In3Ni4Y2 (space group P-3m1, no. 164)
functional: HSE06 hybrid DFT
density of states N(E) averaged over approximately EF ± 0.2 eV: 0.358 states/eV per atom

As3PSe2Te4 (space group Cm, no. 8)
functional: MACE-MPA-0+D3(BJ) (machine-learned potential)
cell volume per atom: 25.6 Å³ per atom

LuMn4FeAl7 (space group Imm2)
functional: DFT (PBE)
formation energy from the elements: -0.32 eV/atom

LuYTl6 (space group P4/mmm)
functional: LDA (VWN)
density of states N(E) averaged over approximately EF ± 0.2 eV: 0.488 states/eV per atom

CrNb6 (space group C2/m, no. 12)
functional: r2SCAN meta-GGA
density of states N(E) averaged over approximately EF ± 0.2 eV: 1.203 states/eV per atom

NaUO3 (sodium uranate(V)) (space group Pm-3m, no. 221)
functional: PBEsol+SOC
net magnetic moment μ: 0.16 μ_B/atom

NNbTa (space group Cm, no. 8), +1.5% (001) biaxial strain
functional: r2SCAN meta-GGA
longest center-to-vertex distance in the Ta coordination polyhedron: 2.173 Å
strain perpendicular to the (001) plane: -1.192 %

Bi4Se7Si (space group P-3m1, no. 164)
functional: HSE06 hybrid DFT
theoretical direct band gap: 0.787 eV

Ba3Fe2S9Sr (space group P3m1, no. 156)
functional: DFT (PBEsol)
remark: not the ground state
min. optical phonon freq. at Γ (imag. as negative): -158.0 1/cm

H6LiRb2Sc (space group Fm-3m, no. 225)
functional: r2SCAN meta-GGA
formation energy from the elements: -0.39 eV/atom

La2NiPdSn2 (space group P-6m2, no. 187)
functional: HSE06 hybrid DFT
cell volume per atom: 24.4 Å³ per atom

C2H12F6N6Ti (space group C2/m, no. 12), at 4 GPa
functional: PET-OMat-S+D3(BJ) (machine-learned potential)
remark: without LO-TO splitting
maximum zone-center phonon frequency (no LO-TO splitting): 3500 1/cm

Na6CrS4 (space group P63mc), spins alternating (0001) planes
functional: SCAN+rVV10
remark: doubtful: it includes the strain energy of another functional's geometry
energy relative to the FM-initialized state: 4.38 meV per Cr atom

Ba4O7Ru2S (space group C2/m, no. 12)
functional: HSE06 hybrid DFT
formation energy from the elements: -1.80 eV/atom

HfMn2Zn3 (space group P4/mmm, no. 123)
functional: HSE06 hybrid DFT
remark: not the ground state; without LO-TO splitting
maximum zone-center phonon frequency (no LO-TO splitting): 199 1/cm

MnCo2Tl3 (space group P4/mmm)
functional: HSE06 hybrid DFT
density of states N(E) averaged over approximately EF ± 0.2 eV: 0.319 states/eV per atom
DOS spin polarization near EF: 4.00 %
maximum site-projected spin moment: 4.682 Bohr magnetons

Rb4HgP2 (space group R-3m)
functional: r2SCAN meta-GGA
cell volume per atom: 40.3 Å³ per atom

S6SeSn4Te (space group R3m, no. 160)
functional: PET-OMat-S (machine-learned potential)
remark: without LO-TO splitting
maximum zone-center phonon frequency (no LO-TO splitting): 288 1/cm

AlCu4 (space group P2_13, no. 198), +3% (001) biaxial strain
functional: DFT-LDA
density of states N(E) averaged over approximately EF ± 0.4 eV: 0.286 states/eV per atom

RbCeTe2 (space group R-3m)
functional: M05-2X
net magnetic moment μ: 0.25 μ_B/atom

C10H3Br2Cl2IN2 (space group P1), at 1 GPa
functional: SevenNet-0+D3(BJ) (machine-learned potential)
cell volume per atom: 15.3 Å³ per atom
lab value: C10H3Br2Cl2IN2 (P1) at ambient pressure: volume 16.71 Å³/atom (110 K, diffraction)

AuHg2InS4 (space group Cm, no. 8)
functional: DFT (PBEsol)
589 nm reflectivity: 28.21 %
589 nm refractive index: 3.095
imaginary part of the refractive index at 589 nm: 0.690
193 nm refractive index: 2.093
imaginary part of the refractive index at 193 nm: 1.749

C8H8O2Se2 (space group P-1, no. 2)
functional: r2SCAN+D3(BJ)
theoretical direct band gap: 1.195 eV

Ca2LiO6Ru (space group I4/m, no. 87), +1.6% strain applied along the [110] axis
functional: r2SCAN meta-GGA
density of states N(E) averaged over approximately EF ± 0.2 eV: 0.319 states/eV per atom
DOS spin polarization near EF: 98.11 %
maximum site-projected spin moment: 0.629 Bohr magnetons
strain energy: 0.963 meV/atom
uniaxial stress (tension positive): 1.741 GPa

MnFe4Pt2Ni (space group P2/m), P2/m order
functional: r2SCAN meta-GGA
cell volume per atom: 13.2 Å³ per atom

C2H4O2SSe (space group Pc, no. 7), at 4.5 GPa
functional: HSE06+D3(BJ)
theoretical Eg: 4.01 eV

KLaO6TiZr (space group F-43m, no. 216)
functional: r2SCAN+D3(BJ)-ATM
theoretical Eg: 2.80 eV

CsTaBr6 (cesium hexabromotantalate(V)) (space group C2/m, no. 12)
functional: r2SCAN meta-GGA
remark: doubtful
harmonic mean of the directional hole effective masses: 1.760 m_e

Cr2N4TaTi (space group Cm, no. 8)
functional: mBEEF
density of states N(E) averaged over approximately EF ± 0.4 eV: 0.312 states/eV per atom

AgBaN (space group C2/c, no. 15), +1.2% strain applied along the [010] axis
functional: r2SCAN meta-GGA
longest center-to-vertex distance in the Ba coordination polyhedron: 2.956 Å
mean ε_trans: -0.408 %

HgSeSn2Te2 (space group Imm2, no. 44)
functional: PET-MAD-S 1.6 (machine-learned potential)
remark: without LO-TO splitting
maximum zone-center phonon frequency (no LO-TO splitting): 118 1/cm

CdMg2S4Zn (space group P3m1, no. 156)
functional: PBEsol+D3(BJ)
harmonic mean of the directional hole effective masses: 0.534 m_e